PBE predicts that ordered PtGe0.5Si0.5 (Pmn21) (at a pressure of 10 GPa) has an average DOS within approximately ±0.2 eV of the Fermi level of 0.232 states/eV per atom.

PBE predicts that CaAl2HfO6 (Imm2) has a theoretical direct band gap of 4.179 eV.

PBEsol predicts that VWO5 (Amm2) has an average DOS within approximately ±0.2 eV of the Fermi level of 0.386 states/eV per atom, a spin polarization near EF of 69.35 % and a maximum atom-resolved spin moment of 0.696 μ_B.

PBE gives brownmillerite-type Sr2In2O5 (+0.8% [100] uniaxial strain) a CBM effective mass of 0.28 m_0.

RPBE gives BaPbO2S (P4/mmm) (at 4.5 GPa) a theoretical Eg of 0.00 eV.

LDA predicts that a two-dimensional structure of ordered Hf0.5Zr0.5S2 (remark: doubtful) has a CBM effective mass of 0.39 m_0.

LAK predicts that Li3BiTe3 (R3c) has a theoretical Eg of 1.68 eV.

PBE gives GeHf2O6 (C2) a formation enthalpy of -2.73 eV per atom.

r²SCAN gives La2Y2Lu2O9 (P3m1) (+2.4% [0001] uniaxial strain) an a of 3.704 Å, a c of 18.14 Å, a crystal density of 7.317 g cm⁻³, a mean NN distance of 2.303 Å, a shortest La–neighbor distance in the first coordination shell of 2.268 Å and a distance from La to its farthest first-shell neighbor of 2.718 Å.

PBEsol predicts that ordered PbZr0.5Ti0.5O3 (I4/m) (+1.6% biaxial strain in (001), no Poisson relaxation) has a theoretical Eg of 2.06 eV.

PBEsol predicts that FeCoNi (Imm2) (+2% uniaxial strain along [100]) has an a of 2.491 Å, a b lattice parameter of 3.464 Å, a c of 7.461 Å, a crystal density of 8.949 g cm⁻³, a mean NN distance of 2.465 Å and a shortest Co–neighbor distance in the first coordination shell of 2.465 Å.

LDA predicts that ordered TaW0.5Mo0.5Se4 (Pmm2) (remark: doubtful) has an average DOS within approximately ±0.4 eV of the Fermi level of 0.470 states/eV per atom.

r²SCAN gives β-CoAl a cell volume per atom of 11.3 Å^3/atom.

MACE-MPA-0 (machine-learned potential) predicts that ordered TiTaSi1.5Ge0.5 (Pmm2) (biaxially strained by +2.4% in the (001) plane) has a cell volume per atom of 16.2 Å^3/atom.

PBE predicts that IrPt2PdSi4 (Pm) (+3% uniaxial strain along [001], other dimensions held) has a theoretical Eg of 0.00 eV.

In the lab, SbO2 (Pna21) shows a volume of 12.83 Å³/atom (diffraction). PBEsol predicts that SbO2 (P42/mnm) has a cell volume per atom of 13.5 Å^3/atom.

PBEsol predicts that HfNbB2 (Pmn21) has an average DOS within approximately ±0.2 eV of the Fermi level of 0.341 states/eV per atom.

MEAM (force field) gives Mn3FeNi12 (P4/mmm) a cell volume per atom of 11.3 Å^3/atom.

PBE predicts that ordered CoGe0.25Si0.75 (P21) (at a pressure of 5 GPa) has an average DOS within approximately ±0.4 eV of the Fermi level of 0.375 states/eV per atom.

LDA gives MgSnO2 (P4mm) (at a pressure of 4 GPa) a theoretical direct band gap of 1.593 eV.

AM05 gives Pb2ZrNbO6 (R3m) (remark: doubtful: it includes the strain energy of another functional's geometry) a formation enthalpy of -2.18 eV per atom.

GFN1-xTB (tight binding) gives ordered In0.4Ga0.6P (R3m) (biaxially strained by -0.75% in the (0001) plane) an E_strain of 1.182 meV per atom and a ⟨σ∥⟩ (tension positive) of -1.069 GPa.

PBEsol predicts that hexagonal WSi2 (P6222) (+2% biaxial strain in (11-20), no Poisson relaxation) has a min. optical phonon freq. at Γ (imag. as negative) of 141.9 cm^-1.

AM05 predicts that ordered CoNiSi0.5Ge1.5 (Pm) (biaxially strained by +1.6% in the (001) plane) has an average DOS within approximately ±0.2 eV of the Fermi level of 0.396 states/eV per atom.